[DFT-HSE06] CaZnSn (Pnma, No. 62), (001) slab, t_film = 4.0 Å: calculated smallest direct gap = 0.817 eV
[HSEsol] Cs₂Se, slab model of the (010) surface, ~10 Å thick, outermost Cs replaced by K: calculated smallest direct gap = 2.738 eV
[HSE12s+SOC] Na₃Bi (P3̄c1, No. 165), (101̄1) slab, t_film = 10.3 Å (remark: doubtful: the gap is so narrow that the bands may be crossed or inverted): calculated smallest direct gap = 0.125 eV; vs measured: Na3Bi (P63/mmc): band gap = 0.3 eV (film, 2 layers, 5 K, scanning tunnelling spectroscopy)
[DFT-HSE06] MgCu2Se2, (11-20) film, about 8 Å thick (on the ordered crystal's own axes): calculated smallest direct gap = 1.746 eV
[HISS] 14H-PbI2 (P3m1), sheet, 3 layers: calculated smallest direct gap = 3.306 eV; vs measured: PbI2 (R-3m): band gap = 2.98 eV (film, 1 layer, scanning tunnelling spectroscopy)
[DFT (LDA)] Pb₃SeTe₂ (Pmmn, No. 59): calculated smallest direct gap = 0.455 eV
[MS-PBEl] Zr₃TiS₈ (R3̄m, No. 166), nanosheet, 1-layer slab: calculated smallest direct gap = 1.014 eV
[DFT-r2SCAN] CsKSiH6 (F-43m): calculated smallest direct gap = 3.021 eV
[HSE06+D3] NbSe₂Br₂ (C2/m, No. 12): calculated smallest direct gap = 1.923 eV, hole mass (harmonic mean over directions) = 1.638 m_e
[r²SCAN+rVV10] Ge₂SeTe (Pmc2₁, No. 26), nanosheet, 2-layer stack (remark: doubtful: the cells may differ in a second way, such as a distortion that only some of them made, so their differences needn't come from the stated change): calculated smallest direct gap = 0.707 eV
[HSE06+D3] ScSeCl (Pmmn, No. 59), nanosheet, 1-layer slab: calculated smallest direct gap = 2.560 eV, hole mass (harmonic mean over directions) = 0.355 m_e
[HISS] CaInO2Cl (C2/m), (100) surface, 16.2 Å film: calculated smallest direct gap = 4.075 eV
[DFT-HSE06] Sr2ZnGeN (P21/m), (010) surface, 3.8 Å film: calculated smallest direct gap = 1.036 eV
[HSE06+D3(BJ)] WMo₄S₁₀ (Cm, No. 8), nanosheet, 1-layer slab: calculated smallest direct gap = 2.170 eV; vs measured: Mo0.8W0.2S2 (alloy, P63/mmc): optical gap = 1.82 eV (monolayer, PL emission energy, photoluminescence)
[DFT-PBEsol] CsY₂TlSe₄ (P6̄m2, No. 187), (112̄0) slab, t_film = 10.3 Å: calculated smallest direct gap = 1.612 eV
[DFT-HSE06] In₂GaP₂Sb (Cm, No. 8), (010) slab, t_film = 8.4 Å: calculated smallest direct gap = 1.775 eV
[DFT-HSE06] Si (P2₁/m, No. 11), (010) slab, slab thickness 9.6 Å, H-passivated: calculated smallest direct gap = 2.372 eV, surface energy relative to the bulk and H2 molecules = 0.064 J/m²; vs measured: bulk Si (Fd-3m): smallest direct gap = 3.4 eV (298 K, at Γ)
[DFT-HSE06] CsK₂Br₃ (Immm, No. 71), (010) slab, t_film = 6.9 Å: calculated smallest direct gap = 5.370 eV
[r²SCAN+rVV10] CdSnWO₆ (P4₂nm, No. 102), (100) slab, t_film = 7.3 Å: calculated smallest direct gap = 2.528 eV
[evGW0@PBEsol] Cu₂SiSSe₂ (Cmc2₁, No. 36): calculated smallest direct gap = 1.928 eV
[DFT-HSE06] RbLiZnO₂ (C2/m, No. 12): calculated smallest direct gap = 3.814 eV
[DFT-HSE06] ScCuOS (P4/nmm), (101) surface, 6.6 Å film: calculated smallest direct gap = 2.899 eV
[HSEsol] CsNaPo (P4/nmm, No. 129), (100) slab, t_film = 10.7 Å: calculated smallest direct gap = 2.078 eV
[DFT-HSE06] Rb₂MgHF₃ (Immm, No. 71): calculated smallest direct gap = 6.622 eV